DFT results

ordered Cd0.25Zn0.75S0.75Te0.125Se0.125 [Pm, No. 6], +2% biaxial strain in the (100) plane by HSE06@PBE => computed smallest direct gap 1.490 eV
MoCu5 [P6322] by r2SCAN => density 9.278 g/cm³, mean distance to the nearest neighbour 2.563 Å, lattice constant a 4.471 Å, lattice constant c 8.552 Å, mean distance from the Mo site to its 12 nearest neighbours 2.597 Å
Pb1 Th1 [Pm-3m, No. 221] by PBEsol => volume 29.2 Å³ per atom [lab value: Pb1 Th1 (I41/amd): volume 29.15 Å³/atom (diffraction)]
27R-SiC [R3m, No. 160], +3% biaxial strain in the (0001) plane by PET-MAD-S 1.6 (machine-learned potential) => energy relative to the unstrained cell 30.33 meV/atom, mean in-plane stress, positive in tension 14.93 GPa